First-principles data

When a sheet of HgTaSeS2 is calculated with HSE06@PBE, the computed minimum vertical band gap is 2.556 eV.
We ran r2SCAN on cubic HfO2 (space group Fm-3m) and found that its computed minimum vertical band gap is 4.378 eV. Measurements on HfO2 (monoclinic, P21/c) find a smallest direct gap of 5.61 eV (powder, 300 K, diffuse reflectance).
We ran HSEsol on boron nitride (space group F-43m) ((001) in-plane biaxial strain of -0.8%) and found that its computed minimum vertical band gap is 10.49 eV. Measurements on BN (hexagonal (h-BN), P63/mmc) find a smallest direct gap of 6.45 eV (film, doped, 300 K, photocurrent excitation spectroscopy).
We ran HSE06@PBE on ditantalum pentoxide (space group Cmmm) (-1% uniaxial strain parallel to [010]) and found that its computed minimum vertical band gap is 4.472 eV. As measured, unstrained Ta2O5 (Amm2) has a band gap of 4.0 eV (powder, diffuse reflectance).
When cubic rubidium trifluorozincate ([110]–[001] shear strain: +2.25%) is calculated with BLYP, the computed minimum vertical band gap is 4.587 eV.
When GeSiO4 (space group Pmn21) is calculated with r2SCAN, the computed minimum vertical band gap is 3.668 eV.
We ran SCAN on silver aluminum ditelluride (space group I-42d) ((001) in-plane biaxial strain of +1.5%) and found that its computed minimum vertical band gap is 1.324 eV. In the lab, unstrained AgAlTe2 (chalcopyrite, I-42d) shows a band gap of 2.35 eV.
When Sr2AlBiO6 (space group Fm-3m) (on the lattice of Sr2FeBiO6) is calculated with LAK (remark: doubtful: the gap is so narrow that the bands may be crossed or inverted), the computed minimum vertical band gap is 0.059 eV.